Formula, Space group, experiment, Method, Average DOS within approximately ±0.4 eV of the Fermi level [states/eV per atom], Spin polarisation of the electronic states near the Fermi level [%], Maximum local spin moment [μ_B]
Co2FeAl, P4/mmm, "CoFe0.5Al0.5 (Pm-3m): ordered moment 2.68 μB (film, 10 nm, for Fe, 300 K, XMCD sum rules)", PBE, 0.440, -7.39, 2.805